Simulation summary

BiLu2O6Sb (space group R3), under biaxial strain of +1% in the (0001) plane by DFT-PBEsol -> unit-cell parameter a 6.024 angstrom, crystallographic density D_x 8.249 g/cm^3, average nearest-neighbor distance 2.109 angstrom, shortest Sb–neighbor distance in the first coordination shell 2.051 angstrom, longest Sb bond length in the first coordination shell 2.051 angstrom
AlMg2Pd2 (space group Immm), uniaxial strain ε = +1.5% along [001] by DFT-r2SCAN -> unit-cell parameter a 4.001 angstrom, unit-cell parameter b 5.531 angstrom, unit cell dimension c 7.898 angstrom, crystallographic density D_x 5.481 g/cm^3, average nearest-neighbor distance 2.592 angstrom, shortest Al–neighbor distance in the first coordination shell 2.454 angstrom
Ba2Sb (space group I4/mmm) by DFT-r2SCAN -> unit-cell parameter a 5.233 angstrom, unit cell dimension c 19.04 angstrom, crystallographic density D_x 5.050 g/cm^3, average nearest-neighbor distance 3.577 angstrom, Sb–neighbour distance averaged over the 9 closest atoms 3.707 angstrom [experimental value: a = 5.22, c = 18.46 Å (La2Sb type, X-ray diffraction), density = 5.23 g/cm³ (La2Sb type, X-ray diffraction)]
Ba2ZrSnO6 (space group I4/m) by DFT-PBEsol -> unit-cell parameter a 5.869 angstrom, unit cell dimension c 8.302 angstrom, crystallographic density D_x 6.742 g/cm^3, average nearest-neighbor distance 2.239 angstrom
InS3Y (space group Pnma) by DFT-r2SCAN -> unit-cell parameter a 7.061 angstrom, unit-cell parameter b 9.670 angstrom, unit cell dimension c 6.480 angstrom, crystallographic density D_x 4.502 g/cm^3, average nearest-neighbor distance 2.601 angstrom, Y–neighbour distance averaged over the 6 closest atoms 2.809 angstrom
Ca2MgPd2 (space group Immm) by DFT-r2SCAN -> unit-cell parameter a 4.310 angstrom, unit-cell parameter b 5.904 angstrom, unit cell dimension c 8.896 angstrom, crystallographic density D_x 4.655 g/cm^3, average nearest-neighbor distance 2.837 angstrom, shortest Ca–neighbor distance in the first coordination shell 3.098 angstrom
Cu2S3Si (space group Cmc2_1), under biaxial strain of -1% in the (001) plane by DFT-HSE06 -> unit-cell parameter a 10.90 angstrom, unit-cell parameter b 6.360 angstrom, unit cell dimension c 6.093 angstrom, crystallographic density D_x 3.951 g/cm^3, average nearest-neighbor distance 2.168 angstrom, shortest Si–neighbor distance in the first coordination shell 2.083 angstrom [experimental value: Cu2S3Si (high-temperature form, Cmc21): a = 3.684, c = 6.004 Å (298 K, on the paper's own axes); unstrained Cu2S3Si (high-temperature form, Cmc21): density = 3.81 g/cm³]
GdCu2In (space group Fm-3m) by DFT-PBEsol -> unit-cell parameter a 6.575 angstrom, crystallographic density D_x 9.329 g/cm^3, average nearest-neighbor distance 2.847 angstrom [experimental value: a = 6.643 Å (diffraction)]
beta-gallium(III) oxide (space group C2/m), uniaxial strain ε = -1% along [010] by DFT-r2SCAN -> unit-cell parameter a 12.32 angstrom, unit-cell parameter b 3.009 angstrom, unit cell dimension c 5.807 angstrom, crystallographic density D_x 5.953 g/cm^3, average nearest-neighbor distance 1.861 angstrom, shortest O–neighbor distance in the first coordination shell 1.833 angstrom [experimental value: Ga2O3 (C2/m): a = 4.982, c = 13.433 Å (298 K, on the paper's own axes); unstrained Ga2O3 (β, C2/m): density = 5.88 g/cm³ (X-ray density)]
MnNa2Se4Sn (space group I-4) by DFT-PBEsol -> unit-cell parameter a 6.822 angstrom, unit cell dimension c 9.660 angstrom, crystallographic density D_x 3.956 g/cm^3, average nearest-neighbor distance 2.587 angstrom
GaNi2Y2 (space group Immm) by DFT-PBEsol -> unit-cell parameter a 4.131 angstrom, unit-cell parameter b 5.285 angstrom, unit cell dimension c 8.176 angstrom, crystallographic density D_x 6.790 g/cm^3, average nearest-neighbor distance 2.610 angstrom
GeHfN4Sn2 (space group Cm), uniaxial strain ε = +1% along [010] by DFT-r2SCAN -> unit-cell parameter a 9.413 angstrom, unit-cell parameter b 5.908 angstrom, unit cell dimension c 5.270 angstrom, crystallographic density D_x 7.298 g/cm^3, average nearest-neighbor distance 1.979 angstrom, shortest Ge–neighbor distance in the first coordination shell 1.828 angstrom
BiBr3Cl3Li2Rb (space group P1) by DFT-r2SCAN -> unit-cell parameter a 6.807 angstrom, unit-cell parameter b 6.809 angstrom, unit cell dimension c 8.932 angstrom, crystallographic density D_x 3.361 g/cm^3, average nearest-neighbor distance 2.686 angstrom, shortest Rb–neighbor distance in the first coordination shell 3.261 angstrom
rock-salt ZrC (space group Fm-3m) by DFT-PBEsol -> unit-cell parameter a 4.671 angstrom, crystallographic density D_x 6.728 g/cm^3, average nearest-neighbor distance 2.336 angstrom, Zr–neighbour distance averaged over the 6 closest atoms 2.336 angstrom [experimental value: a = 4.7 Å (298 K, diffraction), density = 6.73 g/cm³ (cubic, 293 K)]
calcium metavanadate (space group C2/m), uniaxial strain ε = +0.5% along [001] by DFT-r2SCAN (remark: doubtful: two programs disagree under PBEsol) -> unit-cell parameter a 10.10 angstrom [experimental value: CaV2O6 (C2/m): a = 10.063, b = 3.674, c = 7.04 Å (powder, synchrotron X-ray diffraction, on the paper's own axes)]
AlIrW6 (space group Pm-3) by DFT-r2SCAN -> unit-cell parameter a 4.982 angstrom, crystallographic density D_x 17.75 g/cm^3, average nearest-neighbor distance 2.548 angstrom
BCNa (space group P6_3/mmc), under biaxial strain of +3% in the (0001) plane by DFT-r2SCAN -> unit-cell parameter a 2.891 angstrom, unit cell dimension c 8.298 angstrom, crystallographic density D_x 2.533 g/cm^3, average nearest-neighbor distance 2.000 angstrom, shortest C–neighbor distance in the first coordination shell 1.669 angstrom, longest C bond length in the first coordination shell 1.669 angstrom
Hf2SSe5Zr (space group P3m1), uniaxial strain ε = -1% along [11-20] by r2SCAN+rVV10 -> unit-cell parameter a 3.742 angstrom, unit cell dimension c 18.47 angstrom, crystallographic density D_x 6.528 g/cm^3, average nearest-neighbor distance 2.642 angstrom, shortest Se–neighbor distance in the first coordination shell 2.661 angstrom, longest Se bond length in the first coordination shell 2.702 angstrom
ordered Ba0.5Sr0.5O2 (space group Cmmm), under biaxial strain of -0.5% in the (100) plane by DFT-r2SCAN -> unit-cell parameter a 5.235 angstrom, unit-cell parameter b 6.729 angstrom, unit cell dimension c 5.195 angstrom, crystallographic density D_x 5.243 g/cm^3, average nearest-neighbor distance 1.863 angstrom, shortest Sr–neighbor distance in the first coordination shell 2.619 angstrom
Ge2SrTe3 (space group P-3m1) by DFT-r2SCAN -> unit-cell parameter a 4.389 angstrom, unit cell dimension c 10.94 angstrom, crystallographic density D_x 5.601 g/cm^3, average nearest-neighbor distance 3.082 angstrom
hexagonal lithium iodate, pressurized to 2.5 GPa by DFT-r2SCAN -> unit-cell parameter a 5.389 angstrom, unit cell dimension c 4.944 angstrom, crystallographic density D_x 4.857 g/cm^3, average nearest-neighbor distance 1.859 angstrom, shortest O–neighbor distance in the first coordination shell 1.814 angstrom, longest O bond length in the first coordination shell 2.084 angstrom [experimental value: LiIO3 (E2_3, P63) at ambient pressure: a = 5.48, c = 5.17 Å; LiIO3 (α, hexagonal, P63) at ambient pressure: density = 4.5 g/cm³ (293 K)]
Ba2CrSbO6 (space group Fm-3m), +0.75% biaxial strain in the (111) plane by DFT-HSE06 -> unit-cell parameter a 8.068 angstrom, crystallographic density D_x 6.886 g/cm^3, average nearest-neighbor distance 2.170 angstrom, shortest Ba–neighbor distance in the first coordination shell 2.842 angstrom, longest Ba bond length in the first coordination shell 2.863 angstrom, strain perpendicular to the (111) plane -0.384 %
GaPTe3Se (space group P1) by DFT-HSE06 -> unit-cell parameter a 6.154 angstrom, unit-cell parameter b 6.293 angstrom, unit cell dimension c 6.593 angstrom, crystallographic density D_x 4.800 g/cm^3, average nearest-neighbor distance 2.381 angstrom, Ga–neighbour distance averaged over the 4 closest atoms 2.592 angstrom
AgInLaMg (space group F-43m) by DFT-PBEsol -> unit-cell parameter a 7.270 angstrom, crystallographic density D_x 6.670 g/cm^3, average nearest-neighbor distance 3.148 angstrom
AuClS (space group P-1) by r2SCAN+D3(BJ) -> unit-cell parameter a 5.262 angstrom, unit-cell parameter b 5.430 angstrom, unit cell dimension c 5.718 angstrom, crystallographic density D_x 6.175 g/cm^3, average nearest-neighbor distance 2.239 angstrom
V2In (space group I4/mmm), +1.5% uniaxial strain along [001] by DFT-r2SCAN -> unit-cell parameter a 3.172 angstrom, unit cell dimension c 9.534 angstrom, crystallographic density D_x 7.502 g/cm^3, average nearest-neighbor distance 2.627 angstrom, shortest In–neighbor distance in the first coordination shell 2.904 angstrom, longest In bond length in the first coordination shell 3.172 angstrom
cubic double perovskite strontium aluminum niobate by DFT-HSE06 -> unit-cell parameter a 7.772 angstrom, crystallographic density D_x 5.533 g/cm^3, average nearest-neighbor distance 2.087 angstrom [experimental value: a = 7.779 Å (295 K, X-ray powder diffraction)]
LaSbTeY (space group R3m) by DFT-r2SCAN -> unit-cell parameter a 4.491 angstrom, unit cell dimension c 22.10 angstrom, crystallographic density D_x 6.157 g/cm^3, average nearest-neighbor distance 3.128 angstrom
HfO8SiZr2 (space group I-42m), pressurized to 10 GPa by DFT-r2SCAN -> unit-cell parameter a 4.899 angstrom, unit cell dimension c 10.26 angstrom, crystallographic density D_x 6.974 g/cm^3, average nearest-neighbor distance 1.868 angstrom, shortest Zr–neighbor distance in the first coordination shell 2.010 angstrom, longest Zr bond length in the first coordination shell 2.010 angstrom
Br2Li5N (space group Immm), pressurized to 4 GPa by DFT-r2SCAN -> unit-cell parameter a 3.802 angstrom, unit-cell parameter b 5.771 angstrom, unit cell dimension c 11.16 angstrom, crystallographic density D_x 2.828 g/cm^3, average nearest-neighbor distance 2.043 angstrom, shortest N–neighbor distance in the first coordination shell 1.869 angstrom [experimental value: Br2Li5N (Immm): a = 6.024, b = 11.796, c = 3.907 Å (powder X-ray diffraction, on the paper's own axes)]
carbon ditelluride (space group Pa-3), pressurized to 3 GPa by r2SCAN+D3(BJ) -> unit-cell parameter a 7.042 angstrom, crystallographic density D_x 5.083 g/cm^3, average nearest-neighbor distance 1.901 angstrom, shortest Te–neighbor distance in the first coordination shell 1.901 angstrom, longest Te bond length in the first coordination shell 1.901 angstrom, ΔV/V -19.26 %
Ni5Si (space group Cmmm) by DFT-r2SCAN -> unit-cell parameter a 3.498 angstrom, unit-cell parameter b 10.31 angstrom, unit cell dimension c 3.477 angstrom, crystallographic density D_x 8.516 g/cm^3, average nearest-neighbor distance 2.426 angstrom, Si–neighbour distance averaged over the 12 closest atoms 2.443 angstrom